Simulation summary

CuGaSTe (space group R3m, #160) | GGA-PBEsol | calculated band gap 0.0 eV
hexagonal NbSi2(0001) surface, film 8.8 angstroms in thickness | PET-OMAD-S (machine-learned potential) | γ_surf 2.1 J/m2
CoNiGeSi(1 0 0) surface (space group P21, #4), film 9.1 angstroms in thickness | GGA-PBE | mean distance to the closest neighbouring atom 2.342 Å | slab thickness between the outermost nuclei 7.908 Å | minimum interatomic distance 2.291 Å
vacancy-ordered double perovskite Rb2PdCl6 | DFT-LDA | electron band mass 0.51 mₑ
rammelsbergite (NiAs2) (space group Pnnm), Mn substituting for Ni, 12.5% Mn | DFT-LDA | a-axis length 4.814 Å | b-axis length 5.745 Å | c 3.363 Å | avg. dopant–NN distance (6 neighbors) 2.317 Å | ΔV_atom/V_atom -0.497 %
RuCo3Ni2(1 1 0) surface (space group Pmmm, #47), film 4.1 angstroms in thickness | GGA-PBEsol | γ_surf 2.4 J/m2
MgTiB4 (space group Immm, #71) | r2SCAN meta-GGA (remark: doubtful: it includes the strain energy of another functional's geometry) | ΔE_f -0.6 eV atom⁻¹
CoPt(11-20) surface (space group R-3m, #166), film 6.6 angstroms in thickness | DFT-LDA | γ_surf 2.6 J/m2
GaVC2 (space group R3m), neutral C vacancy (next to 1 Ga and 3 V), 28-atom cell | r2SCAN meta-GGA | M_tot per cell 2 Bohr magnetons | largest on-site spin moment 0.500 Bohr magnetons
Zr3TiCo4Sb4 (space group P-43m, #215) | GGA-PBEsol | bulk modulus 151 GPa
ordered SnS1.5Se0.5, two-dimensional (2D) nanosheet | r²SCAN+D3(BJ) | ionisation energy 6.5 eV
rock-salt SrS(1 1 0) surface (space group Fm-3m, #225), film 12.9 angstroms in thickness | PBE+D3(BJ) | ionisation energy 4.1 eV
zinc-blende GdO(1 1 0) surface, film 7.6 angstroms in thickness | r2SCAN meta-GGA (remark: not the ground state) | calculated band gap 0.4 eV
ordered Cd0.2Zn0.8Se(11-20) surface (space group R3m, #160), film 8.1 angstroms in thickness | DFT-LDA | ionisation energy 5.8 eV
geikielite (MgTiO3) (space group R-3) | rigid-ion Morse (force field) | volume per atom 11 Å³/atom; vs experiment: volume 10.25 Å³/atom (diffraction)
SrPd2BiP(1 1 0) surface (space group I4mm, #107), film 8.9 angstroms in thickness | r2SCAN meta-GGA (remark: doubtful: the cells may differ in a second way, such as a distortion that only some of them made, so their differences needn't come from the stated change) | mean distance to the closest neighbouring atom 2.549 Å | slab thickness between the outermost nuclei 7.652 Å | minimum interatomic distance 2.312 Å